DFT results

Calculations on hexagonal Zr<sub>2</sub>N<sub>2</sub>Se in P6<sub>3</sub>/mmc, No. 194 with PET-OMAD-S+D3(BJ) (machine-learned potential) yield a cell volume per atom of 14.6 Å³/atom.
With WC, we obtain for orthorhombic ScSbO<sub>4</sub> in Cmmm, No. 65 a computed band gap of 1.63 eV.
With GGA-PBEsol, we obtain for BaSe2S in P-421m (-3% uniaxial strain along [100]) a cell volume per atom of 26.2 Å³/atom.
Calculations on Ta2AlC in R-3m with PET-MAD-S 1.6 (machine-learned potential) yield a compression modulus of 158 GPa. Experimentally, Ta2AlC (MAX phase, P63/mmc) has a bulk modulus of 251 GPa.
With GGA-PBEsol, we obtain for SrSnNb2O8 in C2/m a cell volume per atom of 16.3 Å³/atom.
Calculations on orthorhombic ZnSn<sub>3</sub>O<sub>4</sub> in Amm2, No. 38 ((001) in-plane biaxial strain of -1%) with HSE06+D3 yield a computed direct band gap of 2.755 eV, a strain energy per atom of 2.248 meV atom⁻¹ and a mean in-plane stress σ<sub>∥</sub> (positive = tensile) of -1.840 GPa.
With rMS-RPBEl, we obtain for NbMo2Si6 in C222 (+2% biaxial strain in the (001) plane) an average DOS within approximately ±0.2 eV of the Fermi level of 0.273 states/eV per atom.
Calculations on triclinic Bi<sub>3</sub>AgS<sub>6</sub> in P-1, No. 2 (under uniaxial strain of -0.8% in the [010] direction) with optPBE-vdW yield a computed band gap of 0.00 eV.
With HSE, we obtain for Mn2Fe3 in Fmmm (at 12 GPa) (remark: doubtful: the cell isn't fully relaxed) a magnetic moment of 3.09 μB/atom.
Calculations on rhombohedral Ga<sub>3</sub>In<sub>2</sub>P<sub>3</sub>Sb<sub>2</sub> in R3m, No. 160 with MACE-MPA-0 (machine-learned potential) yield a min. optical phonon freq. at Γ (imag. as negative) of 28.04 cm⁻¹.
With SevenNet-l3i5 (machine-learned potential), we obtain for K6B2SbAsP2 in P1 a cell volume per atom of 32.5 Å³/atom.
Calculations on TiNH in F-43m with GGA-PBEsol (remark: without LO-TO splitting) yield a highest Γ-point phonon frequency of 1099 cm⁻¹.
With CAM-B3LYP, we obtain for BaCa2MgSi2O8 in P-3 a cell volume per atom of 12.4 Å³/atom. In the lab, it shows a volume of 12.38 Å³/atom (diffraction).
Calculations on monoclinic VRbOCl<sub>4</sub> in C2, No. 5 with r²SCAN yield a ⟨ε<sub>∞</sub>⟩ of 3.235 and a direction-averaged n(0) of 1.799.
With HSE, we obtain for trigonal B<sub>2</sub>Al<sub>4</sub>N<sub>5</sub>P in P3m1, No. 156 an average DOS within approximately ±0.4 eV of the Fermi level of 0.057 states/eV per atom, a C<sub>11</sub> of 334.0 GPa, a C<sub>12</sub> of 136.2 GPa, a C<sub>13</sub> of 13.04 GPa, a C<sub>33</sub> of 107.7 GPa and a C<sub>44</sub> of -272.5 GPa.
With DD-PBE0, we obtain for CsPN2 in Fd-3m a computed direct band gap of 4.533 eV.